With r²SCAN, we obtain for cubic IrPSe (P2_13, No. 198) a directionally averaged hole effective mass (harmonic mean) of 0.482 m_e.

Calculations on cubic AlNb (Fd-3m, No. 227) (constrained to the WAl lattice) with GGA-PBEsol (remark: doubtful: two programs disagree under PBEsol) yield an intrinsic resistivity at 300 K of 20.6 μΩ·cm.

With GGA-PBEsol, we obtain for AuCu2SiS4 (I-42m) a volume per atom of 18.1 Å³ per atom.

Calculations on rhombohedral Se3TlY (R3m, No. 160) with HSE06+D3(BJ) yield an effective mass of electrons of 0.21 m_e.

With HSE, we obtain for Cs2H2FCl3 (Fmm2) (-2.4% uniaxial strain along [100]) a calculated energy band gap of 6.22 eV.

With GGA-PBEsol, we obtain for PbSnTe2 (R3m) a volume per atom of 33.0 Å³ per atom.

Calculations on tetragonal K2O7SrTa2 (I4/mmm, No. 139) (at 9 GPa) with AK13 yield a calculated energy band gap of 2.80 eV. Experimentally, K2O7SrTa2 (I4/mmm) at ambient pressure has a band gap of 3.8 eV (powder, diffuse reflectance).

With HSE06+D3(BJ), we obtain for triclinic ClH2Se (P1, No. 1) a calculated minimum vertical band gap of 4.115 eV.

Calculations on trigonal CsF6KPb (P3m1, No. 156) ((0001) in-plane biaxial strain of -3%) with PBEsol+D3 yield a strain energy of 5.752 meV/atom and an average of the two in-plane principal stresses (tension taken as positive) of -1.564 GPa.

With rVV10, we obtain for triclinic BrHHg (P1, No. 1) (constrained to the HgHI lattice) (remark: without LO-TO splitting) a highest optical phonon frequency at Γ of 4296 cm^-1.

With r2SCAN+rVV10, we obtain for triclinic H2SeTeTl2 (P-1, No. 2) (remark: doubtful: it includes the strain energy of another functional's geometry) a ΔH_mix relative to TlHSe (P-1) and TlHTe (P-1) of 4.453 meV/atom.

Calculations on tetragonal Ca4Se5Zn (I-4m2, No. 119) with HSE yield a calculated minimum vertical band gap of 2.991 eV.

Calculations on trigonal C3N3Nb5Ta (P3m1, No. 156) with r²SCAN yield a ρab (phonon-limited, 300 K) of 31.93 μΩ·cm, a phonon-induced electrical resistivity in the c direction at room temperature of 28.36 μΩ·cm, a dimensionless electron–phonon coupling λel-ph of 0.644 and an electron mean free path at room temperature of 4.193 nm.

With PET-OMat-S (machine-learned potential), we obtain for tetragonal Pt3TaZn2 (P4/mmm, No. 123) a volume per atom of 15.3 Å³ per atom.

With LDA, we obtain for tetragonal AsB2P (P-4m2, No. 115) (at 16 GPa) (remark: doubtful) a mean clamped-ion dielectric constant of 9.425 and a static refractive index n(0) averaged over directions of 3.070.

Calculations on orthorhombic Ca2GeSi (Amm2, No. 38) with GGA-PBEsol yield an intrinsic resistivity at 300 K of 34.6 μΩ·cm.